Calculated properties

rubidium sodium thallium fluoride Rb2NaTlF6 [Fm-3m], Tl-site Pb, 1 in every 4 substituted / MACE-MPA-0 (machine-learned potential) / energy of substitution: -0.7 eV
Zr5TiC6 [C2/m], (100) surface, 13.8 Å film / HSE06 (remark: doubtful: it includes the strain energy of another functional's geometry) / γ_surf: 1.6 J/m2
indium gallium aluminum phosphide In4Ga2AlP7 [Cm] / LDA / theoretical largest gap near EF: 0.898 eV / theoretical HOMO-LUMO energy gap ΔEHL: 0.898 eV
tetragonal zircon BiVO4 [I41/amd] / LDA+U / theoretical largest gap near EF: 2.866 eV / theoretical HOMO-LUMO energy gap ΔEHL: 2.866 eV
Sr2PdZn [R3m], (11-20) surface, 4.4 Å film / r2SCAN / electron work function: 2.6 eV
baryte (BaSO4) / DD-r²SCANH / theoretical largest gap near EF: 10.37 eV / theoretical HOMO-LUMO energy gap ΔEHL: 10.37 eV
tetragonal AgGaS2 / r2SCAN (remark: doubtful: two programs disagree under PBEsol) / lattice constant c: 10.39 angstrom; vs measured: a = 5.74, c = 10.26 Å (powder XRD)
Ca3Ag3AsSb2 [P-62m], (10-10) surface, 6.3 Å film / PBEsol / theoretical VBM–CBM gap: 0.0 eV
magnesium zinc tin telluride MgZnSn2Te4 [Fmm2] / PBEsol / a: 9.156 angstrom / cell parameter along the b axis: 9.156 angstrom / lattice constant c: 14.12 angstrom / ρ: 4.698 g/cm^3 / average nearest-neighbor distance ⟨dNN⟩: 2.775 angstrom / mean bond length at the Sn site for 4-fold coordination: 3.069 angstrom
intermetallic BaAgPb6 [P4/mmm] / BEEF-vdW / theoretical VBM–CBM gap: 0.0 eV
palladium copper phosphide Pd7CuP2 [Fmmm], Pd-site Fe (12-fold site), 1 in every 21 substituted / r2SCAN / density of electronic states g(E) within roughly 0.4 eV on either side of the Fermi level: 0.493 states/eV per atom / spin polarization near EF: -9.51 % / net magnetic moment of the simulation cell (spin only): 3.397 Bohr magnetons / maximum site-projected spin moment: 3.358 Bohr magnetons
Cu3Au-type TiPt3, (311) slab, 4.7 Å thick / r2SCAN / γ_surf: 2.2 J/m2
intermetallic Mg2PdAu8 [C2/m], (001) slab, 12.4 Å thick / HSE06 / density of electronic states g(E) within roughly 0.2 eV on either side of the Fermi level: 0.246 states/eV per atom
zinc vanadium oxide Zn3V2O8 [Cmce], Zn-site Hg (site 2 of 2), 1 in every 6 substituted / HSE06 / theoretical largest gap near EF: 4.006 eV / theoretical HOMO-LUMO energy gap ΔEHL: 4.006 eV; vs measured: undoped Zn3V2O8 (Cmce): band gap 2.96 eV (powder, UV-vis absorption edge with integrating sphere)
yttrium lead telluride Y2PbTe4 [C2/m], (001) slab, 20.4 Å thick / LDA / IP: 5.6 eV
C8 Hf4 Mo1 N8 Zr11 [Fmm2] / rVV10 / density of electronic states g(E) within roughly 0.4 eV on either side of the Fermi level: 0.268 states/eV per atom
intermetallic MnRh5Cu2 [I4/mmm] / r2SCAN / density of electronic states g(E) within roughly 0.4 eV on either side of the Fermi level: 1.085 states/eV per atom / spin polarization near EF: 29.37 % / maximum site-projected spin moment: 3.713 Bohr magnetons
As1 Ga3 In1 Sb3 [Cm] / LDA / theoretical VBM–CBM gap: 0.0 eV
Sc3RhGa3Si2 [P-62m], (10-10) surface, 5.7 Å film / PBEsol+DMFT / largest long-lived d-shell local moment in the paramagnetic state: 0.040 Bohr magnetons / maximum equal-time d-shell moment: 1.189 Bohr magnetons / quasiparticle mass renormalisation: 1.013
intermetallic Nb2Rh [I4/mcm] / PBEsol / bulk modulus: 219 GPa
W4MoS6Te4, P substituting for S (site 2 of 6) in a sheet, 1 in 18 / r2SCAN (remark: doubtful) / IP: 5.0 eV
Al5 N2 P1 Sb2 [Imm2] / SevenNet-l3i5 (machine-learned potential) / Debye temperature derived from elastic moduli: 275.5 K
Cu4Zn2Si2TeSe7 [P1], far pair / HSE06 / a: 9.479 angstrom / cell parameter along the b axis: 9.508 angstrom / lattice constant c: 10.22 angstrom / d_min(Te–Te): 6.529 angstrom
pyrochlore La2Sn2O7, O-site H (next to 4 La), 1 in every 28 substituted / r2SCAN (remark: doubtful: the moment doesn't fit the electron count, so bands are partly filled on this k-mesh) / net magnetic moment of the simulation cell (spin only): 0.889 Bohr magnetons / maximum site-projected spin moment: 0.054 Bohr magnetons
intermetallic HfIn2 [P4/mmm], In-site Hg, 1 in every 16 substituted / r²SCAN+D3(BJ)-ATM+SOC (remark: doubtful: it includes the strain energy of another functional's geometry) / energy of substitution: 0.3 eV
γ-Ni, substitutional W impurity, 1 in every 27 substituted / PBEsol+SOC / maximum site-projected spin moment: 0.580 Bohr magnetons / maximum magnitude of the site-projected orbital moment: 0.044 Bohr magnetons
ordered Mg0.25Zn0.75Te [P3m1], (11-20) slab, 8.7 Å thick / HSE06 / average nearest-neighbor distance ⟨dNN⟩: 2.627 angstrom / film thickness t from the outermost nuclear positions: 7.314 angstrom / minimum distance between any two atoms: 2.581 angstrom
As1 Ga1 In1 N1 [R3m], (11-20) slab, 7.4 Å thick / r2SCAN / γ_surf: 0.3 J/m2
I1 Nb1 Se1 [F-43m], (001) slab, 10.7 Å thick / r2SCAN / electron affinity (EA): 4.4 eV
indium aluminum telluride In2AlTe4 [I-42m], neutral native Al interstitial, 28 atoms per supercell / HSE06 / density of electronic states g(E) within roughly 0.4 eV on either side of the Fermi level: 0.151 states/eV per atom
C1 Hf2 N4 Ti3 [I4mm], (110) slab, 8.7 Å thick / PET-OMat-S (machine-learned potential) / γ_surf: 1.1 J/m2
intermetallic Zr10Ga3Bi3 [P-62m], neutral Bi antisite on the Zr site (next to 3 Bi, 2 Ga and 10 Zr), pure-element reservoirs, 32-atom supercell / PBEsol / ΔEf: 1.9 eV